Compound & Symmetry & Theory & Result & experimental value \\
\hline
K2Li2CeSe4 & C2/m & r2SCAN+rVV10 & m$_{h}$* along [10−1] 1.6 mₑ; hole effective mass along the b axis 2.5 mₑ; hole mass 21° off the ab-plane normal 3.5 mₑ & - \\
CaCl$_{6}$Ru & C2/m & r2SCAN+rVV10 & average volume per atom 28.7 Å3/atom & - \\
C$_{17}$H$_{16}$ClCuN$_{3}$O$_{2}$ & P2$_{1}$ & r2SCAN+rVV10 & unsigned quadrupole coupling constant (QCC) of Cl 24.2 MHz; position of the highest-frequency peak in the chlorine NQR spectrum 12.1 MHz & - \\
AuSn$_{2}$ & Pbca & r2SCAN & single-crystal elastic constant C44 17.0 GPa; single-crystal elastic constant C55 23.5 GPa; single-crystal elastic constant C66 23.9 GPa & - \\
Sc3AsOS & P21/m & r2SCAN & electronic density of states at the Fermi level N(E$_{F}$) 0.42 per eV per atom & - \\
Ge$_{4}$La$_{2}$Pt$_{3}$V & P-4m2 & r2SCAN & bulk modulus B$_{0}$ 127 GPa & - \\
Ga$_{2}$PdRh & P4/mmm & r2SCAN & imaginary part of the interband dielectric function at 0.5 eV 27; imaginary part of the interband dielectric function at 0.75 eV 17; imaginary part of the interband dielectric function at 1 eV 18; imaginary part of the interband dielectric function at 1.25 eV 21; imaginary part of the interband dielectric function at 1.5 eV 14; imaginary part of the interband dielectric function at 2 eV 12 & - \\
Au$_{6}$YZn$_{6}$ & P6/mmm & r2SCAN & imaginary part of the interband dielectric function at 3 eV 11; imaginary part of the interband dielectric function at 5 eV 5.4 & - \\
GeMnO & Pmn2$_{1}$ & r2SCAN & largest spin magnetic moment in an atom-centered sphere 3.60 Bohr magnetons; ΔE (lowest non-altermagnetic order minus lowest altermagnetic order) -50 meV per magnetic atom & - \\
Cr$_{4}$RhRu & F-43m & r2SCAN & Cr 3d PDOS at E$_{F}$ (states/eV/Cr atom) 0.74; Ru 4d PDOS at E$_{F}$ (states/eV/Ru atom) 0.55; Rh 4d PDOS at E$_{F}$ (states/eV/Rh atom) 0.64 & - \\
GaNiPtTi & F-43m & r2SCAN & Ga 4s electron count per atom (filled states) 1.2; normalized first moment of the occupied Ga 4s projected density of states about E$_{F}$ -7.87 eV; Ga 4p electron count per atom (filled states) 2.7; normalized first moment of the occupied Ga 4p projected density of states about E$_{F}$ -4.15 eV & - \\
FeNbP & Pnma & r2SCAN & unscreened intraband plasma energy 1.82 eV; minimum unscreened ħω_p over polarizations 1.56 eV; lowest plasmon energy 23.16 eV; absorptance averaged over the solar spectrum in the opaque limit 42 %; visible light transmission (VLT) through a 10 nm film 16 %; spectral extent of optical hyperbolicity 0.00 eV & - \\
Pd$_{2}$Si & R-3m & r2SCAN & plasma frequency 6.14 eV; root-mean-square Fermi velocity 10.0 ×10⁵ m/s; ρλ 13.3 ×10⁻¹⁶ Ω m²; lowest free-carrier plasma energy 5.69 eV; maximum plasma frequency 6.35 eV; resistivity–mean free path product along the best axis 12.7 ×10⁻¹⁶ Ω m² & Pd2Si (P-62m): plasma energy = 2.8 eV (Drude fit to optical constants) \\
Ga$_{3}$SiV$_{12}$ & Pmmm & r2SCAN & V 3d PDOS at E$_{F}$ (states/eV/V atom) 1.35; Ga 4s PDOS at E$_{F}$ (states/eV/Ga atom) 0.023; Ga 4p PDOS at E$_{F}$ (states/eV/Ga atom) 0.34; Si 3p PDOS at E$_{F}$ (states/eV/Si atom) 0.20 & - \\
FeKS$_{3}$Zr & Cmcm & r2SCAN & site-projected magnetic moment of Fe 2.88 Bohr magnetons; site-projected magnetic moment of Zr -0.18 Bohr magnetons & - \\
B$_{2}$Bi$_{2}$CaO$_{7}$ & Pnma & r2SCAN+rVV10 & Ca-site V$_{zz}$ -3.15 ×10²¹ V/m²; η of the EFG at Ca 0.74; unsigned quadrupole coupling constant (QCC) of Ca 3.11 MHz; position of the highest-frequency peak in the calcium NQR spectrum 0.628 MHz; Bi-site V$_{zz}$ -49.5 ×10²¹ V/m²; η of the EFG at Bi 0.43 & - \\